{"compound": "Ba3Si4B4O17", "space_group": "C2/c", "method": "r2SCAN", "volume [Å^3/atom]": 12.3}
{"compound": "Li5AlS4", "space_group": "P2_1/m", "method": "r²SCAN+rVV10", "volume [Å^3/atom]": 16.4}
{"compound": "TiO2", "space_group": "Pmmn", "observed": "TiO2 (P42/mnm): volume 10.41 Å³/atom (diffraction)", "method": "r²SCAN+rVV10", "volume [Å^3/atom]": 11.0}
{"compound": "LiBe2B", "space_group": "Fm-3m", "method": "PBE", "volume [Å^3/atom]": 7.4}